crystal	symmetry	system	theory	remark	result	observed
BaGeAs2O8	C2/m	-	r²SCAN	-	formation energy relative to the convex hull 0.0 meV atom⁻¹; cohesive energy 4.76 eV/atom; density 4.82 g/cc	-
Y2CuS2O14Te2	P-1	-	HSE	-	ion-clamped dielectric constant 3.29; refractive index n 1.82; birefringence 0.115; below-gap reflectance 0.084; α_e 29.0 Å³ per formula unit	-
Ba2AlSbO6	Fm-3m	holes	r2SCAN+SOC	-	Seebeck coefficient at 300 K and a carrier concentration of 1e+18 cm⁻³ 730 uV/K; Seebeck coefficient at 300 K and a carrier concentration of 1e+19 cm⁻³ 532 uV/K; Seebeck coefficient at 300 K and a carrier concentration of 1e+20 cm⁻³ 335 uV/K; Seebeck coefficient at 300 K and a carrier concentration of 1e+21 cm⁻³ 149 uV/K	-
IrRu7O16	Immm	XPS O 1s signal, reference: IrO2, in space group 136	r²SCAN	-	binding energy E_B (E_F = 0) 529.34 eV; ΔBE -0.66 eV; ΔBE (initial-state contribution) -0.60 eV; final-state contribution to the CLS -0.05 eV	-
ZnMgTeSe	R3m	calculated at 300 K	r2SCAN+rVV10	-	phonon thermal conductivity along the a axis 15 W/(m·K); lattice contribution to the b-axis thermal conductivity 15 W/(m·K); κ_L,c 11 W/(m·K)	-
InSbS	C2/m	-	r2SCAN and r2SCAN+rVV10	-	low-frequency dielectric constant 11.1	-
Al2MnTe4	I-42m	calculated at 600 K	r2SCAN+rVV10	-	phonon thermal conductivity along the a axis 3.5 W/(m·K); lattice contribution to the b-axis thermal conductivity 3.5 W/(m·K); κ_L,c 1.8 W/(m·K)	-
HfPbTl2S4	C2/c	-	HSE	-	ion-clamped dielectric constant 8.60; refractive index n 2.93; birefringence 0.086; below-gap reflectance 0.241; α_e 34.6 Å³ per formula unit	-
Ni6O7	P-1	-	r2SCAN+U	-	Ni root mean square displacement (1D RMSD) at 298 K 0.061 angstrom; O root mean square displacement (1D RMSD) at 298 K 0.070 angstrom	-
HgP2	R3m	-	r2SCAN+rVV10	-	mean Hg on-site force constant 17 N/m; mean P on-site force constant 185 N/m	-
silver hexafluorotitanate	P42/mnm	hole transport	r2SCAN+SOC	The holes are so heavy that they may hop rather than move in bands, which the calculation assumes	peak relaxation-time-normalized power factor at 300 K 8.1 ×10¹⁰ W/(m K² s); peak relaxation-time-normalized power factor at 600 K 9.1 ×10¹⁰ W/(m K² s); peak relaxation-time-normalized power factor at 900 K 8.1 ×10¹⁰ W/(m K² s)	-
Al2CaBa2P4	C2/m	calculated at 300 K	r2SCAN+rVV10	-	median mean free path (MFP) of heat-conducting phonons 31 nm; median speed of heat-carrying phonons 2.5 km s⁻¹; median heat-carrier lifetime 13 ps	-
PdAsS	P213	-	r²SCAN	-	vibrational Helmholtz free energy at 50 K 35 meV atom⁻¹; vibrational Helmholtz free energy at 100 K 32 meV atom⁻¹; vibrational Helmholtz free energy at 200 K 16 meV atom⁻¹; vibrational Helmholtz free energy at 298 K -10 meV atom⁻¹; vibrational Helmholtz free energy at 600 K -133 meV atom⁻¹; vibrational Helmholtz free energy at 1000 K -356 meV atom⁻¹	-
SnIn2CdAs4	I-42m	hole transport	r2SCAN+SOC	The undoped crystal's own electrons and holes change the coefficient by 10 μV/K or more up to 10¹⁹ per cm³ at 300 K, up to 10¹⁹ at 600 K and up to 10²⁰ at 900 K, and the second set's often at heavier doping and lower temperature too. Those values, of which some even have their sign reversed, hang on the gap, and on giving electrons and holes the same relaxation time. r2SCAN usually makes a gap too narrow. HSE06 gives these bands a gap of 0.30 eV	Seebeck coefficient at 600 K and a carrier concentration of 1e+18 cm⁻³ -44 uV/K; Seebeck coefficient at 600 K and a carrier concentration of 1e+19 cm⁻³ 175 uV/K; Seebeck coefficient at 600 K and a carrier concentration of 1e+20 cm⁻³ 184 uV/K; Seebeck coefficient at 600 K and a carrier concentration of 1e+21 cm⁻³ 79 uV/K	-
Cr2ReO6	P42/mnm	-	r2SCAN+U	-	volume 10.3 Å³ per atom	volume = 10.22 Å³/atom (diffraction)
LiNbO3-type zinc metastannate	-	XPS Zn 2p signal, reference: zinc, in space group 194	r²SCAN	-	E_B referred to the valence-band maximum (VBM) 1019.54 eV; ΔBE -2.26 eV; ΔBE (initial-state contribution) -4.44 eV; final-state contribution to the CLS 2.19 eV	-
AlPSe3S	P1	-	r²SCAN	signs depend on the cell's orientation	NLO coefficient d23 -3.83 pm/V; NLO coefficient d16 3.06 pm/V; NLO coefficient d12 -1.93 pm/V; NLO coefficient d33 1.65 pm/V	-
VLiCs2O4	Cmc21	-	r²SCAN	signs depend on the cell's orientation	piezoelectric constant e15 0.00 C/m2; piezoelectric constant e24 0.08 C/m2; piezoelectric constant e31 0.00 C/m2; piezoelectric constant e32 0.06 C/m2; piezoelectric constant e33 0.10 C/m2	-
PtMgSr2O6	R-3	-	r²SCAN	may be too low, without LO-TO splitting	phonon cut-off frequency ν_max 740 cm-1	-
In2Se3	Imm2	at 300 K	r2SCAN+rVV10	-	median group velocity of heat-carrying phonons along the direction of highest thermal conductivity 1.3 km s⁻¹; median phonon scattering time for heat-carrying modes in the direction of best heat conduction 12 ps	-
Ga5AgS8	P-42m	-	r²SCAN	-	stiffness coefficient c11 74.0 GPa; stiffness coefficient c12 47.9 GPa; stiffness coefficient c13 28.0 GPa; stiffness coefficient c33 56.5 GPa; stiffness coefficient c44 21.3 GPa; stiffness coefficient c66 51.4 GPa	-
Mg4P6N12Te	I-43m	-	r²SCAN	-	Kurtz–Perry effective second-harmonic generation coefficient d_KP 2.39 pm/V; largest nonlinear optical coefficient d with fundamental and second harmonic polarised in the same direction 3.27 pm/V; refractive index n 1.97; Miller's rule coefficient Δ 0.100 pm/V	-
TaLi5O5	C2/c	-	r²SCAN	-	Li root mean square displacement (1D RMSD) at 298 K 0.111 angstrom; Ta root mean square displacement (1D RMSD) at 298 K 0.065 angstrom; O root mean square displacement (1D RMSD) at 298 K 0.093 angstrom	-
barium trisulfide	P-421m	calculated at 600 K	r2SCAN+rVV10	-	phonon thermal conductivity along the a axis 1.2 W/(m·K); lattice contribution to the b-axis thermal conductivity 1.2 W/(m·K); κ_L,c 1.1 W/(m·K)	-
AuLa2P2O	C2/m	hole transport	HSE06+SOC	-	Seebeck coefficient at 900 K and a carrier concentration of 1e+18 cm⁻³ -21 uV/K; Seebeck coefficient at 900 K and a carrier concentration of 1e+19 cm⁻³ 14 uV/K; Seebeck coefficient at 900 K and a carrier concentration of 1e+20 cm⁻³ 144 uV/K	-
TaCu3Te2Se2	Cmm2	-	r2SCAN+rVV10	-	enthalpy of formation -0.43 eV/atom	-
AlGa2N3	Imm2	calculated at 600 K	r²SCAN	-	50% quantile of the κ_L-weighted phonon frequency distribution 113 cm-1; 90% quantile of the κ_L-weighted phonon frequency distribution 241 cm-1	-
Zn9Mg2Ca	R-3m	-	r²SCAN	-	superconducting gap parameter Δ 0.016 meV; London penetration depth λ_L 44 nm; coherence length 7400 nm; phonon-enhanced Sommerfeld coefficient 10 mJ/(K² mol of formula units); DOS at E_F summed over both spin channels 0.27 per eV per atom; plasma frequency 5.2 eV	-
FeNi2BiO6	R3	calculated at 600 K	r2SCAN+U	-	wavenumber below which modes carry 50% of the heat in a polycrystal with 100 nm grains 73 cm-1; wavenumber below which modes carry 90% of the heat in a polycrystal with 100 nm grains 219 cm-1	-
Ba6PtTi5O18	P3m1	at 600 K	r²SCAN	-	grain-interior phonon thermal conductivity parallel to a at 100 nm grain size 1.6 W/(m·K); intragrain lattice thermal conductivity along b for a grain size of 100 nm 1.6 W/(m·K); lattice thermal conductivity along the c axis within a single 100 nm grain 1.5 W/(m·K)	-
RhPTe	P213	calculated at 600 K	r²SCAN	-	κ_L 11 W/(m·K); k_L (no isotope scattering) 11 W/(m·K); phonon thermal conductivity κ_ph in grains of size 100 nm 6.3 W/(m·K); lattice thermal diffusivity 5.2 mm²/s; volumetric heat capacity at constant volume 2.17 MJ/(m³ K); heat-capacity-weighted anharmonic linewidth (% of frequency) 0.69	-
C4H8Cl2NpO3	C2/c	-	r2SCAN+rVV10	-	√⟨u_a²⟩ of Cl at 298 K 0.245 angstrom; rms displacement u_rms of Cl along [010] at T = 298 K 0.137 angstrom; √⟨u_c²⟩ of Cl at 298 K 0.117 angstrom	-